When FeAs4 (C2/m) is calculated with HSE06, the calculated minimum direct band gap is 0.84 eV. When intermetallic La3Cu3Bi4 (I-43d) is calculated with r2SCAN, the bulk modulus is 67 GPa. When intermetallic NdFe5Ga7 (Imm2) is calculated with r2SCAN (remark: 4f moments left out), the maximum magnetic moment on an individual atom is 2.76 Bohr magnetons, the magnetic polarization J is 0.72 T, the spin polarization ratio at the Fermi energy (absolute value) is 37 % and the energy advantage of parallel spin alignment over the best alternative arrangement is 24 meV per magnetic atom. We ran r2SCAN on intermetallic Ta4W3Ru (Pmmm) and found that its atomic volume is 16.5 Å³/atom. When Sn2P2Se6 (P2_1/c) is calculated with r²SCAN+rVV10, the atomic volume is 25.8 Å³/atom. Experiment gives Sn2P2Se6 (P21/c) a volume of 25.25 Å³/atom (diffraction). When AgNpSe2 (P21/c) is calculated with r2SCAN, the atomic volume is 24.5 Å³/atom. When the lutetium titanium oxide Lu2TiO5 (Ama2) is calculated with HSE06, the calculated minimum direct band gap is 4.95 eV. We ran r²SCAN+rVV10 on intermetallic Ta5W4 (I4/mmm) and found that its E_f is -0.09 eV per atom. We ran r2SCAN on intermetallic IrPt4 (R-3m) and found that its atomic volume is 15.2 Å³/atom. We ran HSE06 with spin-orbit coupling where it matters, at 300 K on Ca2AuTaO6 (P21/m) and found that its HSE06 density-of-states hole mass mdh is 3.01 mₑ. When the vanadium molybdenum manganese boride V2MoMnB4 (Pmm2) is calculated with time-dependent r²SCAN, the energy of the dominant peak in the electron energy-loss spectrum from time-dependent DFT is 24.7 eV. We ran HSE06 on AgIn2PSe2 (I-4m2) (carriers: holes) and found that its mh* in the lightest direction (HSE06) is 0.52 mₑ, its HSE06-calculated hole mass mh along the highest-mass direction is 0.86 mₑ, its assured HSE06 hole DOS effective mass is 0.55 mₑ, its hole Fermi surface complexity factor (HSE06) is 0.9, its assured Nv*K* for holes (HSE06) is 0.9 and its smallest HSE06-calculated vertical energy distance from the hole band to the next band near the VB edge is 0.08 eV. When the hafnium nitride Hf2N (P4_2/mnm) is calculated with r²SCAN+rVV10, the E_f is -1.41 eV per atom. We ran HSE06 on the magnesium zirconium oxide MgZr4O9 (P4/n) and found that its E_f is -3.30 eV per atom. We ran r2SCAN on intermetallic Zr3Tc2Zn (P4/mmm) and found that its D_calc is 8.22 g/cc, its energy relative to competing phases is 1 meV per atom, its cohesive energy per atom is 5.60 eV per atom and its N(EF) is 0.73 per eV per atom. We ran r²SCAN+rVV10 on the (100) face of silver telluride Ag5Te3 (I4/mcm) and found that its surface energy is 0.36 J m-2. When the (101) surface of SrNbO3 (Pnma) is calculated with r2SCAN, the work function is 2.76 eV. When thortveitite-type Y2Si2O7 is calculated with Boltzmann equation in r²SCAN, the coherence fraction κC/(κP + κC) at 300 K from r2SCAN BTE calculations is 3.61 %, the lattice thermal conductivity anisotropy ratio κ_max/κ_min at 300 K (BTE, r2SCAN) is 1.68, the 300 K lattice thermal conductivity (LTC) in the lowest-κ direction from r2SCAN Boltzmann transport calculations is 6.04 W m⁻¹ K⁻¹, the mean relative spectral width of the phonon modes at 300 K from Boltzmann transport theory at the r²SCAN level is 1.72 %, the Tr(κL)/3 at 300 K from DFT (r2SCAN) and the Boltzmann transport equation is 8.04 W m⁻¹ K⁻¹ and the average lattice thermal conductivity at 300 K for a grain size of 20 nm (r2SCAN) is 3.59 W m⁻¹ K⁻¹. Experimentally, it has a thermal conductivity of 5.4 W/(m K) (295 K). When the yttrium silver sulfide Y2AgS (R-3m) is calculated with r2SCAN, the net spin moment is 0.00 Bohr magnetons per atom. When the strontium iridium oxide Sr2IrO4 (I4/mmm) is calculated with r²SCAN+DMFT at 600 K with no U on the anions, paramagnetic, the lowest plasmon energy (DMFT, best-conducting or mean polarization) is 1.45 eV. We ran r2SCAN on AgSe2 (Pnnm) and found that its D_calc is 6.25 g/cc, its energy relative to competing phases is -22 meV per atom, its cohesive energy per atom is 2.73 eV per atom and its N(EF) is 0.44 per eV per atom. When intermetallic Au3In2Ga (Cmcm) is calculated with r2SCAN, the ρ(300 K) is 16.5 μΩ cm. We ran r²SCAN+U on BaNi2Sc8O15 (Cmc21) and found that its bulk modulus is 155 GPa. We ran AMSET without the carriers' screening of phonons (r²SCAN's bands fitted to HSE06's, with spin-orbit coupling) on the copper mercury aluminum telluride CuHg2AlTe4 (I-4) (temperature: 600, bands: hse06, carriers: electrons, doping: 19) and found that its electron mobility at 600 K (AMSET) is 361 cm2/V·s, its electron drift mobility along the second-best axis at T = 600 K from AMSET is 359 cm2/V·s, its ratio of POP to total scattering rate for electrons in the pristine crystal at T = 600 K is 96 %, its polar optical phonon scattering rate of electrons in the pure crystal at 600 K is 47.4 per ps, its μe (n = 10¹⁹ cm⁻³, 600 K, AMSET) is 228 cm2/V·s and its electrical conductivity at an electron concentration of 10¹⁹ cm⁻³ and 600 K (AMSET) is 365 S/cm.